orthorhombic TiNiSi: theory against experiment

Volume. Experiment gives 13.19 Å³/atom (diffraction). Calculations give 12.8 Å³/atom with DFT-PBEsol, 13.26 Å³/atom with CHGNet 0.3.0 (machine-learned potential), 12.86 Å³/atom with DFT-HSE06, 13.01 Å³/atom with PET-MAD-S 1.6 (machine-learned potential), 12.4 Å³/atom with DFT (LDA), 13.22 Å³/atom with DFT-PBE, 13.27 Å³/atom with MACE-MPA-0 (machine-learned potential), 12.81 Å³/atom with PET-OMAD-S (machine-learned potential), 12.82 Å³/atom with AM05, 12.96 Å³/atom with DFT-r2SCAN, 12.83 Å³/atom with r2SCANh, 12.87 Å³/atom with r2SCAN+rVV10, 13.22 Å³/atom with SevenNet-l3i5 (machine-learned potential) and 12.89 Å³/atom with WC.